Simulation summary

Task: estimate the DFT (PBEsol) result for InGaAlN3 in Cm (-0.5% biaxial strain in the (001) plane).
Answer: theoretical band gap 1.29 eV

Task: estimate the DFT-LDA result for W4S3Se5 in Cm (-1.5% biaxial strain in the (100) plane).
Answer: theoretical band gap 0.83 eV

Q: What does r2SCAN meta-GGA give for Si<sub>2</sub>N<sub>2</sub>O in Cmc2<sub>1</sub>?
A: The theoretical band gap is 5.61 eV.

Q: What does DFT-LDA give for CrN in I4/mmm (biaxially strained by +0.5% in the (001) plane)?
A: The theoretical band gap is 0.00 eV.

Q: What does LDA (VWN) give for MgCuO2 in R-3m?
A: The theoretical band gap is 0.00 eV.

Q: What does rSCAN give for a sheet of Hf2TeSeS2 (+1% biaxial strain in its plane)?
A: The theoretical band gap is 1.02 eV.

Q: What does DFT (PBE) give for a sheet of MnI2 (-1% uniaxial strain along a shortest lattice vector)?
A: The theoretical band gap is 1.15 eV.

Task: estimate the vdW-DF result for La<sub>2</sub>PbS<sub>4</sub> in I-42d.
Answer: theoretical band gap 2.21 eV

Task: estimate the GW (G₀W₀@PBE) result for WSSe in R3m (+0.75% biaxial strain in the (0001) plane).
Answer: theoretical band gap 1.22 eV
In experiments on WSSe (R3m), the optical gap is 1.77 eV (film, 1 layer, 295 K, micro-photoluminescence peak).

Task: estimate the r2SCAN meta-GGA result for B<sub>6</sub>P in R-3m (at 4.5 GPa) (remark: doubtful: the k-points may have missed a band edge, or a crossing of bands).
Answer: theoretical band gap 2.71 eV
In experiments on B6P (rhombohedral, R-3m) at ambient pressure, the band gap is 3.4 eV (298 K, indirect).

Q: What does PBEsol+D3 give for GaAl2N3 in Cm (+1.5% biaxial strain in the (010) plane)?
A: The theoretical band gap is 3.14 eV.
When GaAl2N3 (alloy, P63mc) is measured, the band gap is 4.87 eV (film, optical transmittance and reflectance).

Q: What does DFT-LDA give for CrNbS<sub>4</sub> in P-6m2 (remark: doubtful)?
A: The theoretical band gap is 0.00 eV.

Task: estimate the DFT (PBE) result for rock-salt GaN (uniaxial [111] strain of +0.8%).
Answer: theoretical band gap 0.34 eV
Experiment gives unstrained GaN (P63mc) a band gap of 3.39 eV (bulk).

Q: What does RPBE give for MnHgSSe in P3m1?
A: The theoretical band gap is 0.00 eV.

Q: What does r2SCAN meta-GGA give for AgCuCl<sub>2</sub> in R-3m?
A: The theoretical band gap is 0.60 eV.

Q: What does DFT (PBE) give for PbGeS<sub>4</sub> in Cmmm?
A: The theoretical band gap is 0.00 eV.

Q: What does WC give for TaNbO<sub>4</sub> in Cmmm?
A: The theoretical band gap is 0.00 eV.

Task: estimate the DFT (PBE) result for Zn<sub>2</sub>SSe in R3m.
Answer: theoretical band gap 1.36 eV

Task: estimate the DFT (PBE) result for TlCuO in Cmcm (remark: doubtful: it relaxed to a cell whose proportions differ from the given one's by over 8%).
Answer: theoretical band gap 0.31 eV

Task: estimate the PBE+D3(BJ) result for β-Sn-type InSb.
Answer: theoretical band gap 0.00 eV
Experimentally, InSb (sphalerite, F-43m) has a band gap of 0.17 eV (300 K, direct).

Q: What does HSE06@PBE give for fluorite CdF<sub>2</sub> (biaxially strained by +2.4% in the (111) plane)?
A: The theoretical band gap is 4.87 eV.
When unstrained CdF2 (cubic fluorite, Fm-3m) is measured, the band gap is 8.0 eV.

Task: estimate the HSE06+D3(BJ) result for 1T-SnSe<sub>2</sub> in P-3m1.
Answer: theoretical band gap 0.97 eV
Measurements on SnSe2 (P-3m1) find a band gap of 1.0 eV.

Task: estimate the HSE06@PBE result for Ga<sub>3</sub>AlN<sub>4</sub> in Pm (uniaxial [010] strain of +2.4%).
Answer: theoretical band gap 3.59 eV
Experimentally, Al0.25Ga0.75N (alloy, amorphous) has an optical gap of 4.1 eV (film, from transmission cutoff near 300 nm, UV-visible transmission).

Task: estimate the HSE06@PBE result for CuAu-type InGaP<sub>2</sub> (biaxially strained by +3% in the (001) plane).
Answer: theoretical band gap 1.20 eV
Experimentally, unstrained InGaP2 (phase not stated) has a band gap of 1.8 eV.

Task: estimate the GW (G₀W₀@PBE) result for ZrTiO<sub>4</sub> in I-4m2 (+4.5% (001) biaxial strain, out-of-plane dimension fixed).
Answer: theoretical band gap 3.35 eV
Experiment gives unstrained ZrTiO4 (alloy, Pbcn) a band gap of 3.65 eV (diffuse reflectance at room temperature).

Q: What does HSE06@PBE give for Cd<sub>4</sub>SnSiO<sub>8</sub> in C2/m?
A: The theoretical band gap is 1.81 eV.

Q: What does DFT (PBE) give for Ba2TiO4 in I4/mmm?
A: The theoretical band gap is 1.82 eV.

Task: estimate the vdW-DF-cx result for Bi<sub>2</sub>RuFeO<sub>6</sub> in R3 (biaxially strained by +2% in the (0001) plane).
Answer: theoretical band gap 0.00 eV

Q: What does revPBE give for HfNbO4 in P-4m2, No. 115 (5 GPa)?
A: The theoretical band gap is 0.00 eV.

Task: estimate the GFN1-xTB (tight binding) result for C in R-3m (+1.6% biaxial strain in the (0001) plane).
Answer: theoretical band gap 0.00 eV
Measurements on unstrained C (diamond, Fd-3m) find a band gap of 5.4 eV (298 K).

Task: estimate the GLLB-SC result for O3-CoLiO2.
Answer: theoretical band gap 2.54 eV

Q: What does HSE06@PBE give for MgCd<sub>2</sub>ZnO<sub>4</sub> in P3m1?
A: The theoretical band gap is 1.45 eV.